DFT results

CdMg3S3Se (space group P3m1) by PBEsol => density 3.125 g/cm³, mean nearest-neighbour (NN) spacing 2.465 Å, lattice parameter along the a axis 4.087 Å, unit cell dimension c 13.24 Å, average distance from the Mg site to its 4 nearest neighbors 2.481 Å
HfZr3Si4 (space group Pm, monoclinic) by LDA => density 6.943 g/cm³, mean nearest-neighbour (NN) spacing 2.570 Å, lattice parameter along the a axis 6.882 Å, b-axis length 3.749 Å, unit cell dimension c 10.47 Å, lattice angle β of the conventional cell 90.00 deg
willemite-II Si3N4 (space group I-43d), -1% biaxial strain in the (001) plane by PBEsol => density 3.493 g/cm³, mean nearest-neighbour (NN) spacing 1.742 Å, min. N–1NN distance 1.741 Å, maximum distance from N to its first-shell neighbors 1.744 Å, ε_zz (z normal to the (001) plane) 1.104 %; vs measured: unstrained Si3N4 (hexagonal): density = 3.17 g/cm³
anatase-type SnO2 by PBEsol => density 6.031 g/cm³, mean nearest-neighbour (NN) spacing 2.067 Å, lattice parameter along the a axis 4.019 Å, unit cell dimension c 10.28 Å, shortest interatomic distance involving Sn 2.067 Å; vs measured: SnO2 (tetragonal, hexagonal or orthorhombic): density = 6.95 g/cm³
NaLiTa2O6 (space group P4/mmm, tetragonal) by PBEsol => density 6.618 g/cm³, mean nearest-neighbour (NN) spacing 2.133 Å, lattice parameter along the a axis 5.573 Å, unit cell dimension c 3.941 Å, average distance from the Na site to its 12 nearest neighbors 2.789 Å
ScTaNi2Ga2 (space group Pmc21, orthorhombic) by r²SCAN => density 9.020 g/cm³, mean nearest-neighbour (NN) spacing 2.494 Å, lattice parameter along the a axis 4.119 Å, b-axis length 7.109 Å, unit cell dimension c 6.071 Å, average Ni-site bond length (first coordination sphere) 2.707 Å
spherocobaltite (CoCO3) by PBE => density 4.138 g/cm³, mean nearest-neighbour (NN) spacing 1.461 Å, lattice parameter along the a axis 4.686 Å, unit cell dimension c 15.06 Å, average distance from the Co site to its 6 nearest neighbors 2.122 Å; vs measured: density = 4.2 g/cm³ (rhombohedral, 298 K), a = 4.68 Å (cobaltocalcite)
TaNb6C7 (space group P-6m2, hexagonal) by PBE => density 8.392 g/cm³, mean nearest-neighbour (NN) spacing 2.274 Å, lattice parameter along the a axis 3.056 Å, unit cell dimension c 20.13 Å, average distance from the C site to its 6 nearest neighbors 2.276 Å
ZrN (space group P63/mmc, hexagonal) by r²SCAN => density 7.240 g/cm³, mean nearest-neighbour (NN) spacing 2.295 Å, lattice parameter along the a axis 3.187 Å, unit cell dimension c 5.488 Å, average distance from the Zr site to its 6 nearest neighbors 2.295 Å; vs measured: ZrN (phase not stated): density = 7.09 g/cm³ (cubic)
MnP-type CrP (space group Pnma) by PBEsol => density 5.875 g/cm³, mean nearest-neighbour (NN) spacing 2.283 Å, lattice parameter along the a axis 5.280 Å, b-axis length 3.016 Å, unit cell dimension c 5.889 Å, average distance from the Cr site to its 6 nearest neighbors 2.334 Å; vs measured: density = 5.5 g/cm³ (single crystal, 300 K, electrolytic crystals, specific gravity), a = 5.366, b = 3.13, c = 5.94 Å (diffraction, on the paper's own axes)
TiSiCSn (space group R3m) by rev-vdW-DF2 => density 5.162 g/cm³, mean nearest-neighbour (NN) spacing 2.224 Å, lattice parameter along the a axis 3.165 Å, unit cell dimension c 45.99 Å, average Ti-site bond length (first coordination sphere) 2.682 Å
Hf3Nb3CN5 (space group P3m1, trigonal) by PBE => density 10.94 g/cm³, mean nearest-neighbour (NN) spacing 2.229 Å, lattice parameter along the a axis 3.181 Å, unit cell dimension c 15.53 Å, average distance from the Nb site to its 6 nearest neighbors 2.243 Å